Simulation summary

[r2SCAN] CaMnO3 in Pnma: TD-DFT optical penetration depth δp at λ = 30.4 nm = 11.8 nm, TD-DFT optical penetration depth δp at λ = 58.4 nm = 6.2 nm, reflectivity at 30.4 nm (TDDFT) = 2.67 %, reflectivity at 58.4 nm (TDDFT) = 11.4 %
[r2SCAN+rVV10] SrBiO₂Cl in Cmcm: V/N = 19.6 Å3/atom
[r2SCAN] Er₃Cu₄Ge₄ in Immm, (121) surface plane: surface energy γ = 1.32 J m⁻²
[r2SCAN+rVV10] KLi₂As in Pmmn: ΔHf = -0.71 eV atom⁻¹
[optB86b-vdW] α-germanium monosulfide: ρ_calc = 4.20 g/cm^3, decomposition energy ΔEd (compound minus competing phases) = -77 meV/atom; vs measured: density 4.24 g/cm³ (orthorhombic, single crystal, calculated from X-ray cell)
[HSE06] CdAl₄Sb₄S in R3m, temperature: 300: highest principal lattice thermal conductivity at 300 K from the Peierls–Boltzmann equation with the HSE06 hybrid functional = 14.44 W/m-K, isotropic average of κl at 300 K in the absence of isotopic disorder (HSE06 Boltzmann transport calculation) = 12.55 W/m-K, HSE06-BTE ratio of four-phonon to total scattering for heat-conducting modes at T = 300 K = 19.6 %, phonon mean free path at 50% cumulative lattice thermal conductivity at 300 K (BTE, HSE06) = 94.8 nm, phonon thermal conductivity along a at 300 K from the BTE with HSE06 force constants = 14.44 W/m-K, HSE06-BTE κl ∥ b at 300 K = 14.44 W/m-K
[r2SCAN] Li₂ZnSi in P6₃/mmc: r2SCAN resistivity of a square wire of width 8 nm at 300 K, including any spin-orbit correction = 42.0 uOhm cm, Drude relaxation time at 300 K (r2SCAN, with any spin-orbit correction) = 28.0 fs, phonon contribution to the resistivity at 77 K from Ziman's formula with the r2SCAN functional and any spin-orbit coupling (SOC) correction = 2.03 uOhm cm, Drude plasma frequency from r2SCAN, SOC-corrected where applicable = 2.96 eV, temperature coefficient of the phonon-limited resistivity at 300 K (r2SCAN, with any spin-orbit correction) = 0.406 % per K, ratio of the largest to the smallest principal resistivity = 4.71
[r2SCAN] Zr₂CoCuSn₂ in P3m1 (remark: only rough, in a semimetal): plasma frequency anisotropy ωp,mid/ωp,max along the principal axes = 0.98
[r2SCAN] GdAgTe2 in P-421m: net magnetic moment μ = 0.00 Bohr magnetons per atom
[r2SCAN] Ta₂NbC₃ in Immm: bulk modulus K = 330 GPa
[G0W0@PBEsol] BaTaO₃ in Pm-3m, start: PBEsol: quasiparticle residue ZF at the Fermi surface in G₀W₀ starting from PBEsol = 0.664, G0W0 band narrowing at the Fermi level (PBEsol starting point) = 8 %, occupied quasiparticle bandwidth from one-shot GW on PBEsol = 1.13 eV
[r2SCAN] TbCuAsH in P4/nmm (remark: 4f levels left out): calculated band-gap energy = 0.00 eV
[r2SCAN] GeSi₇ in P-43m, (310) surface plane: surface energy γ = 1.51 J m⁻²
[Ziman's formula (on r2SCAN's electron-phonon coupling, with PBEsol's spin-orbit correction)] Hf₂CBi in P6₃/mmc: temperature coefficient of the phonon-limited resistivity at 300 K (r2SCAN, with any spin-orbit correction) = 0.363 % per K
[r2SCAN+DMFT at 600 K with a fixed double counting] Mn₅Fe in Cmmm: relative resistivity variation (assumed scattering rate 1/τ → 0.1/τ) = 5 %, DMFT-calculated S²/ρ in the PM phase at 600 K = 0.0 μW/(cm K²), paramagnetic DMFT electronic thermal conductivity at 600 K = 13.4 W/m-K
[Boltzmann equation in r2SCAN] orthorhombic dicalcium stannide: relative coherence contribution to the lattice thermal conductivity at 300 K (BTE, r2SCAN) = 8.73 %, lattice thermal conductivity anisotropy κ_max/κ_min at 300 K (r2SCAN) = 1.27, κ_lat along the lowest-conductivity axis (T = 300 K, r²SCAN) = 1.29 W/m-K, average frequency-normalised phonon broadening at 300 K at the r2SCAN level = 2.2 %, average κL at 300 K (BTE, r2SCAN) = 1.45 W/m-K
[r2SCAN] CaTbPt₆ in P4/mmm: r2SCAN resistivity of a square wire of width 8 nm at 300 K = 26.6 uOhm cm
[r2SCAN] Ag₄Mo₅O₁₇ in P-1: Λ50 at 300 K (phonon BTE, r2SCAN) = 1.0 nm, proportion of heat-carrying phonon scattering due to four-phonon interactions in an r2SCAN BTE calculation at 300 K = 20.3 %
[r2SCAN+rVV10] Na₃BiMg₂O₆ in C2/m: G-modulus = 72 GPa, elastic modulus = 175 GPa
[r2SCAN] NaGe₂N₃ in Cmc2₁: static relative permittivity = 9.1
[r2SCAN] Cu₂HgSiTeS₃ in Cm: bulk modulus K = 69 GPa
[HSE06] KCuZnTe₂ in I-4m2: calculated band-gap energy = 1.96 eV
[r2SCAN] SbSe₂ in C2/m, carriers: holes, level: amset, length: 16, thickness: 5, oxide: 1, gates: 2, supply: 0.7, off: -8, permittivity: 11.1: hole mobility μh in the channel direction = 166 cm2/V·s, channel hole scattering rate Γ_POP due to polar optical phonons = 65.6 per ps
[r2SCAN+rVV10] Cd₃ZnS₄ in I-42m: bulk modulus K = 67 GPa
[HSE06, on the structure from r2SCANh, of the electrons alone, at long wavelengths] CuAlGeSe4 in I-4: HSE06 refractive index = 2.661, HSE06 birefringence = 0.017
[HSE06] β-TaON in P21/c (remark: without LO-TO splitting): top zone-centre optical mode = 857 1/cm; vs measured: highest zone-centre phonon 835 cm⁻¹ (powder, Raman at ambient conditions)
[r2SCAN] trirutile cobalt antimonate, (210) surface plane (remark: may be polar): surface energy γ = 1.46 J m⁻²
[strained cells' levels (r2SCAN, without spin-orbit coupling)] silver metagermanate in P2₁2₁2₁: deformation potential constant E1 for electrons = 4.2 eV
[Meep, on r2SCAN] TiO in P-62m: wire grid polarizer contrast ratio at 248 nm = 6.6 dB, optical transmission through the wire-grid polarizer (WGP) at 248 nm = 31 %
[r2SCAN] Ho2HgPb3 in Cmmm: G-modulus = 26 GPa, elastic modulus = 68 GPa
[HSE06] stannite CuZn₂GaSe₄: highest principal lattice thermal conductivity at 300 K from the Peierls–Boltzmann equation with the HSE06 hybrid functional = 9.21 W/m-K
[r2SCAN] Ag2CdSiSe3S in Cm: V/N = 24.8 Å3/atom